rhombohedral Sr4SnO6 [R-3c], ion: Mn4+ by a hybrid's calculation of manganese's light (HSE06 ΔSCF on r2SCAN+U's structure, scaled to measurement) -> Mn⁴⁺ ²E emission energy 1.83 eV